DFT results

With LDA, we obtain for GeSc2Se2Te2 (I-4m2) (+1.6% biaxial strain in the (001) plane) an E_strain of 6.626 meV/atom and a mean in-plane normal stress in the tension-positive convention of 2.548 GPa.

With r2SCAN, we obtain for WZrN2 (P-3m1) a volume of 11.0 A^3/atom.

With PBE, we obtain for Ag3Sn (Pm-3m) an average DOS within approximately ±0.2 eV of the Fermi level of 0.292 states/eV per atom and an average vF of 11.76 10⁵ m/s.

With PBE, we obtain for ScAuSe2 (P3m1) (remark: doubtful: it relaxed to a cell whose proportions differ from the given one's by over 8%) a volume of 28.1 A^3/atom.

With PBEsol+D3(BJ), we obtain for zinc-blende copper(I) chloride (initialized as B3 (zinc blende)) a bulk modulus of 67 GPa. In experiments on it, the bulk modulus is 39.3 GPa (sphalerite).

Calculations on a two-dimensional structure of SnGeSb4Te8 (uniaxial strain of +1.6% in the sheet plane, transverse to the shortest primitive vector, no Poisson relaxation) with PBE yield an E_strain of 1.377 meV/atom and a uniaxial stress (tension positive) of 1.224 N/m.

Calculations on YVO2Se2 (P-4m2) with PBE yield a volume of 20.4 A^3/atom.

Calculations on MnCl2 (manganese(II) chloride) (C2/m) (+1% uniaxial strain parallel to [100]) with rev-vdW-DF2 yield a maximum site-projected spin moment of 4.402 μ_B, an E_strain of 0.259 meV/atom and an axial stress under uniaxial loading (tensile positive) of 0.498 GPa.

Calculations on ordered Mg0.5Zn0.5O (Cm) (under biaxial strain of +3% in the (001) plane, other dimensions fixed) with PBEsol yield an average electron effective mass of 0.25 m₀.

With PBE, we obtain for delafossite silver indium oxide (R-3m) (remark: without LO-TO splitting) an ω_max(Γ) of 570 cm⁻¹. As measured, it has a highest zone-centre phonon of 614 cm⁻¹ (3-layer polytype, powder, Raman).

Calculations on BaSrHf2O6 (P4/mmm) (+1.5% biaxial strain in the (001) plane, other dimensions held) with PBEsol yield a mean in-plane normal stress in the tension-positive convention of 6.079 GPa.

With PET-OMat-S (machine-learned potential), we obtain for Hf4S2Se3Te3 (P3m1) (remark: doubtful: it includes the strain energy of another functional's geometry) an E_form of -1.03 eV per atom.

With PBE, we obtain for TlPbI3 (thallium lead iodide) (Pm-3m) a volume of 51.1 A^3/atom. Measurements on TlPbI3 (Cmcm) find a volume of 40.81 Å³/atom (diffraction).

With PBE, we obtain for OsMnVZr (F-43m) an average DOS within approximately ±0.4 eV of the Fermi level of 0.491 states/eV per atom.

Calculations on Ni2CoHf2Si4 (Imm2) (at 5 GPa) with PET-MAD-S 1.6 (machine-learned potential) yield a volume of 14.8 A^3/atom.

With PBEsol, we obtain for TlSc3N (Pm-3m) an isotropic Poisson ratio (VRH) of 0.199, a polycrystalline longitudinal sound velocity of 5.862 km s⁻¹, a polycrystalline transverse sound velocity of 3.595 km s⁻¹ and a Debye temperature from elastic wave velocities of 457.1 K.

Calculations on gamma′-trinickel aluminide (Pm-3m) (+2.4% axial strain along [001] at fixed cross-section) with PBE yield an average DOS within approximately ±0.2 eV of the Fermi level of 0.891 states/eV per atom, an average vF of 2.378 10⁵ m/s, a spin polarisation near the Fermi level of -40.91 % and a maximum site-projected spin moment of 0.253 μ_B. As measured, unstrained Ni3Al (cubic Cu3Au type (L1_2), Pm-3m) has an ordered moment of 0.075 μB (for Ni, magnetisation).

With revPBE+D3(BJ), we obtain for Li4PCl (R-3m) ((0001)-plane biaxial strain: +2%) (remark: doubtful) a hole eff. mass (directional harmonic avg.) of 0.533 m₀.

Calculations on SnTiSr2O6 (Amm2) with PBEsol (remark: doubtful) yield an average electron effective mass of 1.29 m₀.

Calculations on Co (cobalt) (Fm-3m) with PW91 (remark: doubtful) yield an average DOS within approximately ±0.4 eV of the Fermi level of 2.258 states/eV per atom.

Calculations on brannerite cadmium metavanadate ((010)-plane biaxial strain: +3%) with AM05 yield a volume of 12.3 A^3/atom. As measured, unstrained CdV2O6 (C2/m) has a volume of 12.01 Å³/atom (diffraction).

Calculations on Al2GaInO6 (R3) ((10-10)-plane biaxial strain: -1.2%) with HSE06@PBE yield a theoretical direct band gap of 5.224 eV.

With PBE, we obtain for MgSnCd2O4 (P4mm) (remark: doubtful: the gap is so narrow that the bands may be inverted) an average electron effective mass of 0.24 m₀.

With PET-OMat-S (machine-learned potential), we obtain for FeLiS2 (C2/m) (under biaxial strain of +3% in the (001) plane, other dimensions fixed) an E_strain of 17.93 meV/atom and a mean in-plane normal stress in the tension-positive convention of 6.165 GPa.

With PBEsol, we obtain for Mg2Pb (Fm-3m) (at 2 GPa) an average DOS within approximately ±0.2 eV of the Fermi level of 0.079 states/eV per atom.

Calculations on CaSc2Si2O8 (P-3c1) (-2.4% biaxial strain in the (0001) plane) with rigid-ion Morse (force field) yield a volume of 14.4 A^3/atom.

Calculations on SnZrPb2O6 (P4mm) with LDA yield a softest optical mode frequency at q = 0 (negative if unstable) of -83.41 cm⁻¹.

Calculations on SrNiMn3O8 (R-3m) with r2SCAN yield a maximum site-projected spin moment of 2.960 μ_B.

Calculations on ordered W0.5Mo0.5O2 (P2/c) with PBE yield an average DOS within approximately ±0.4 eV of the Fermi level of 0.360 states/eV per atom.

Calculations on Ni3Ir3FeGe (P4mm) with MACE-MPA-0 (machine-learned potential) (remark: not the ground state) yield a c44 of 112.7 GPa.

Calculations on In2Ga2As3P (P3m1) with vdW-DF-cx yield a volume of 25.6 A^3/atom.

With HSE06, we obtain for SiO2 (silica) (C2/c) (under biaxial strain of +1.6% in the (010) plane, other dimensions fixed) a theoretical band gap of 7.22 eV. In experiments on unstrained SiO2 (amorphous, fused silica), the band gap is 8.9 eV.